First-principles data

Formula & Symmetry & Case & experimental value & Theory & Remark & Result \\
\hline
hexagonal Os$_5$Cu$_3$ & P$\bar{6}$m2, hexagonal & - & - & r2SCAN & - & volume 13.4 Å³ per atom \\
tetragonal V$_2$FeBeP$_2$ & P$\bar{4}$m2, tetragonal & - & - & r²SCAN+rVV10 & - & formation energy -0.67 eV per atom \\
orthorhombic BaCaSi & Pnma, orthorhombic & - & - & r2SCAN & - & formation energy -0.53 eV per atom \\
double perovskite Ba$_2$MgMoO$_6$ & - & - & band gap 2.7 eV (powder, diffuse reflectance) & HSE06 & - & calculated band gap 3.57 eV \\
triclinic LuWO$_4$Cl & P$\bar{1}$, triclinic & - & - & HSE06 & - & calculated least direct gap 5.08 eV \\
Ca2VO4 & P21/c & - & - & r²SCAN+U & the magnetic order is undecided & magnetic moment 0.14 μB per atom \\
cubic LiPd & Fd$\bar{3}$m, cubic & - & - & PBE & - & density 6.40 g/cm³; energy above competing phases 105 meV/atom; cohesive energy 2.99 eV/atom; states at Fermi level 0.45 per eV per atom \\
CoTcO3 & R3c & - & - & r²SCAN+U & - & formation energy -1.55 eV per atom \\
K2LiCrF6 & P4/mmm & transition: Néel & - & PBE force theorem, Monte Carlo & - & Néel temperature by the force theorem 82 K \\
tetragonal TiNb$_4$Be$_2$Si & I4/mcm, tetragonal & - & - & r2SCAN & - & magnetic moment 0.00 μB per atom \\
tetragonal Ag$_5$O(SO$_4$)$_2$ & I4mm, tetragonal & - & - & r2SCAN & - & magnetic moment 0.06 μB per atom \\
KVCl3 & Pnma & - & - & r²SCAN+rVV10 & - & largest atomic moment 2.37 μB; magnetisation 0.00 T; lead of parallel spins over the best other order -141 meV per magnetic atom \\
orthorhombic Li$_5$Mn$_6$N$_6$ & Pmm2, orthorhombic & - & - & r2SCAN & - & largest atomic moment 3.17 μB; magnetisation 0.00 T; size of the spin polarisation at Fermi level 0.0 % \\
orthorhombic KMn$_4$AsSe$_3$ & Cmcm, orthorhombic & - & - & r²SCAN+rVV10 & - & magnetic moment 0.00 μB per atom \\
hexagonal TlSnSbSe$_3$ & P6$_3$, hexagonal & - & - & r²SCAN+rVV10, from the elastic constants & - & longitudinal sound speed of a polycrystal 2.53 km/s; shear sound speed of a polycrystal 1.25 km/s; Debye temperature from the elastic constants 133 K \\
Hg2WS2 & P3m1 & - & - & r²SCAN+rVV10 & - & volume 21.3 Å³ per atom \\
LiCuNiF6 & P42nm & - & - & r²SCAN+U & - & calculated least direct gap 1.40 eV \\
orthorhombic YScSe$_3$ & Fddd, orthorhombic & - & - & r²SCAN+rVV10 & - & formation energy -2.06 eV per atom \\
triclinic LiMn$_3$O$_6$ & P1, triclinic & - & - & r²SCAN+U & - & magnetic moment 0.00 μB per atom \\
Ruddlesden-Popper Ba$_2$PbO$_4$ & - & start: r²SCAN & band gap 1.45 eV (powder, diffuse reflectance) & GW (G0W0 from r²SCAN) & - & calculated band gap 2.64 eV \\
trigonal Fe$_4$RhP & P$\bar{3}$m1, trigonal & - & - & r2SCAN & - & calculated band gap 0.00 eV \\
orthorhombic K$_3$Cu$_2$O$_4$ & Cmcm, orthorhombic & - & - & r2SCAN & - & formation energy -1.22 eV per atom \\
rhombohedral LaMg$_2$Ni$_7$B$_2$ & R$\bar{3}$m, rhombohedral & - & - & r2SCAN & - & formation energy -0.32 eV per atom \\
rhombohedral Li$_4$BiSe$_2$Br$_3$ & R$\bar{3}$m, rhombohedral & - & - & r²SCAN+D4 & - & formation energy -1.36 eV per atom \\